Calculations on a free-standing 2D crystal of Sb2OS2 (in-plane uniaxial ε = +1.2%, ⊥ shortest lattice translation) with DFT (r2SCAN) yield an ionisation energy of 5.6 eV.

Calculations on AlBN2 in P3m1, No. 156 with DFT (r2SCAN) yield a ΔHf of -1.1 eV per atom.

With DFT-PBE, we obtain for Ta2NbC3 in P-3m1 an atomic volume of 11 Å³/atom.

Calculations on Cu3ZnO4 in Cmmm, No. 65 with DFT-PBEsol yield a ρ of 7.130 g/cm3, an average nearest-neighbour interatomic distance of 2.037 angstrom, a lattice parameter a of 6.026 angstrom, a b lattice parameter of 8.252 angstrom, a unit-cell edge length c of 2.997 angstrom and a mean Cu-site bond distance (CN = 6) of 2.107 angstrom.

Calculations on LiGaC in P6_3/mmc, No. 194 with DFT-PBE (remark: doubtful) yield a C33 of 59.35 GPa.

With DFT-PBEsol, we obtain for MgHgZn2O4 in Ima2, No. 46 a ρ of 6.349 g/cm3, an average nearest-neighbour interatomic distance of 1.987 angstrom, a lattice parameter a of 6.577 angstrom, a b lattice parameter of 7.858 angstrom, a unit-cell edge length c of 8.494 angstrom and a mean Hg-site bond distance (CN = 4) of 2.235 angstrom.

Calculations on Pd4GeSi3 in Pm with DFT-PBEsol yield an electronic density of states near the Fermi level (within about 0.2 eV) of 0.244 states/eV per atom.

Calculations on Mg6SSe4Te in P3m1, No. 156 with DFT-PBEsol yield a me* of 0.20 m_0.

Calculations on a free-standing 2D crystal of BiGaSeTe2 (lattice fixed to that of BiSbSeTe2) with DFT (r2SCAN) yield an electron affinity (EA) of 4.3 eV.

Calculations on LaSnAlTiO6 in F-43m, No. 216 (+2% [111] uniaxial strain, lateral dimensions fixed) with DFT-PBE (remark: doubtful) yield a directional harmonic mean hole mass ⟨1/mh*⟩⁻¹ of 1.005 m_0 and an elastic strain energy of -10.49 meV per atom.

Calculations on layered LiCoO2 ((11-20) in-plane biaxial strain of -1%) with BLYP yield a calculated lowest direct bandgap of 0.948 eV.

With MACE-MPA-0+D3(BJ) (machine-learned potential), we obtain for AgGaCl4 in C2/m (remark: without LO-TO splitting) a maximum zone-center phonon frequency (no LO-TO splitting) of 288 cm⁻¹.

With PW91, we obtain for Ga3AlAs4 in Pmm2, No. 25 a calculated band gap Eg of 0.8 eV. Experimentally, Ga0.75Al0.25As (alloy, F-43m) has a band gap of 1.81 eV (film, 300 K, direct, reflectivity).

With DFT-PBE, we obtain for FeCo3B4 in Pm, No. 6 a magnetization M of 0.1 μB per atom.

Calculations on gamma-CuBr in F-43m (+2% biaxial strain in the (111) plane, other dimensions held) with DFT-PBE (remark: without LO-TO splitting) yield a maximum zone-center phonon frequency (no LO-TO splitting) of 105 cm⁻¹. Experiment gives unstrained CuBr (F-43m) a highest zone-centre phonon of 138 cm⁻¹ (single crystal, 80 K, Raman).

With DFT (LDA), we obtain for HfPtS4 in P2/m (+1.6% uniaxial strain along [001]) a me* of 0.41 m_0.

Calculations on Si2GeSn in P3m1 (-4.5% biaxial strain in the (0001) plane) with rVV10 (remark: doubtful: it relaxed to a cell whose proportions differ from the given one's by over 8%) yield an electronic density of states near the Fermi level (within about 0.2 eV) of 0.464 states/eV per atom, an elastic strain energy of 26.03 meV per atom and a half-trace of the in-plane stress tensor (compression negative) of 0.502 GPa.

With PET-OMAD-S (machine-learned potential), we obtain for fluorite MgF2 in Fm-3m, No. 225 (uniaxial strain ε = -3% along [110]) a wavenumber of the lowest-lying optical phonon at the Brillouin zone centre (negative if imaginary) of 205.9 cm⁻¹.

Calculations on W2PtNi in C2/m with DFT-PBEsol yield an electronic density of states near the Fermi level (within about 0.2 eV) of 0.883 states/eV per atom and a ⟨vF⟩ of 4.425 10⁵ m/s.

With DFT-PBEsol, we obtain for WMo3 in Pmma (+1.2% uniaxial strain along [001]) a lattice parameter a of 3.129 angstrom, a b lattice parameter of 4.411 angstrom, a unit-cell edge length c of 8.978 angstrom, a ρ of 12.64 g/cm3, an average nearest-neighbour interatomic distance of 2.704 angstrom and a shortest W nearest-neighbour distance of 2.704 angstrom.

Calculations on W6AlSiC4 in P-6m2, No. 187 with DFT-PBEsol yield an atomic volume of 12 Å³/atom.

With DFT-PBE, we obtain for TaNb2BiO10 in Amm2, No. 38 an atomic volume of 18 Å³/atom.

Calculations on Ga2AsP in Cm, No. 8 with DFT-PBEsol yield a lattice parameter a of 6.769 angstrom, a b lattice parameter of 11.72 angstrom, a unit-cell edge length c of 6.441 angstrom, a ρ of 4.782 g/cm3, an average nearest-neighbour interatomic distance of 2.376 angstrom and a cell angle beta (conventional cell) of 90.00 degrees.

Calculations on Nb2AsP in Imm2, No. 44 (uniaxial strain ε = +1% along [100]) with DFT-PBE yield an atomic volume of 17 Å³/atom.

Calculations on In3Al3P2Sb4 in P3m1 (at 0.5 GPa) with DFT (r2SCAN) yield an atomic volume of 29 Å³/atom.

With DFT (r2SCAN), we obtain for orthorhombic ZrRuP (uniaxial strain ε = +1% along [001]) a calculated band gap Eg of 0.0 eV. When unstrained ZrRuP (C37, Pnma) is measured, the band gap is 0 eV (a metal, no gap).

Calculations on Na2PtH4 in I4/mmm with HSE06@PBE yield a calculated band gap Eg of 3.2 eV.

Calculations on ZrWC2 in P-6m2, No. 187 ((0001) in-plane biaxial strain of +1%) with DFT-PBEsol yield an electronic density of states near the Fermi level (within about 0.2 eV) of 0.643 states/eV per atom, a ⟨vF⟩ of 3.024 10⁵ m/s, an elastic strain energy of 4.251 meV per atom and a half-trace of the in-plane stress tensor (compression negative) of 5.784 GPa.

With DFT-PBE, we obtain for Pb2SSe in P4/mmm a ρ of 7.622 g/cm3, an average nearest-neighbour interatomic distance of 3.057 angstrom, a lattice parameter a of 4.327 angstrom, a unit-cell edge length c of 6.114 angstrom and a shortest Pb–X distance (X any atom) of 3.057 angstrom.

With PBE+U, we obtain for CaMnGe2O7 in Ama2, No. 40 a magnetization M of 0.3 μB per atom.

Calculations on HfSSe in C2/m with r2SCAN+rVV10 (remark: doubtful) yield a me* of 0.50 m_0.

Calculations on MgS in P6_3mc, No. 186 ((0001) in-plane biaxial strain of +1.2%) with HSE06@PBE yield a calculated lowest direct bandgap of 4.473 eV.